[r2SCAN] rhombohedral Gd2 Pt1 Ru3 [R-3m] (remark: doubtful): volume = 18.1 Å³ per atom
[HSE06] orthorhombic Cr1 Ti5 [Cmmm]: volume = 16.1 Å³ per atom
[PBEsol] La2Rh2Sb [Immm]: volume = 22.5 Å³ per atom
[r2SCAN] Ca4Cu [Pm-3m]: volume = 37.1 Å³ per atom
[BLYP] tetragonal Cu2 Pt1 Zr1 [P4/mmm]: volume = 16.7 Å³ per atom
[r²SCAN+D3(BJ)] orthorhombic Ir1 Rh2 Ta3 Zr6 [Cmmm]: volume = 18.7 Å³ per atom
[vdW-DF3-opt2] triclinic Br4 Mo1 O1 [P1]: volume = 25.5 Å³ per atom
[r²SCAN+rVV10] rhombohedral Bi2 S2 Se1 [R3m]: volume = 27.1 Å³ per atom
[r2SCAN] orthorhombic Co1 Cu1 Pd8 [Cmmm], 9 GPa: volume = 13.7 Å³ per atom
[PBEsol] tetragonal As1 Ga1 In2 Sb2 [P-4m2], 4 GPa: volume = 28.4 Å³ per atom
[r²SCAN+SOC] HfTa2 [P6/mmm]: volume = 19.7 Å³ per atom
[HSE06] orthorhombic Al4 Sb3 Se1 [Pmm2]: volume = 22.4 Å³ per atom
[rev-vdW-DF2] rhombohedral C2 N2 Ta1 Zr3 [R-3m], (0001) plane strained biaxially by +3%: volume = 12.4 Å³ per atom
[PBEsol] monoclinic Ga4 In1 P4 Sb1 [Cm]: volume = 22.6 Å³ per atom
[r2SCAN] orthorhombic Ga1 Si1 Ti1 [Cmcm]: volume = 14.9 Å³ per atom
[LAK] cubic Ge1 Mn1 Rh1 Ti1 [F-43m]: volume = 13.6 Å³ per atom
[vdW-DF3-opt2] tetragonal Al1 Rh3 [P4/mbm]: volume = 13.8 Å³ per atom
[vdW-DF2] CaMg2CdO4 [Cmmm], +1.5% biaxial strain in the (001) plane: volume = 13.0 Å³ per atom
[optPBE-vdW] orthorhombic Cd3 Mg1 Se1 Te3 [Pmm2], uniaxial [010] strain of +1%: volume = 34.3 Å³ per atom
[GFN1-xTB (tight binding)] orthorhombic Al6 As5 Sb1 [C222], 2 GPa: volume = 21.7 Å³ per atom
[optB88-vdW] Ge2Si [Imm2], -1.5% uniaxial strain along [001]: volume = 22.7 Å³ per atom
[GFN1-xTB (tight binding)] NaCl-type silver monoiodide: volume = 28.9 Å³ per atom [measured: AgI (P6mm): volume = 34.45 Å³/atom (diffraction)]
[PBEsol] orthorhombic Ba1 Ca2 Na3 P2 Sb1 [Amm2]: volume = 25.8 Å³ per atom
[r2SCAN] NaLiSrBr4 [Cm], at 4 GPa: volume = 26.2 Å³ per atom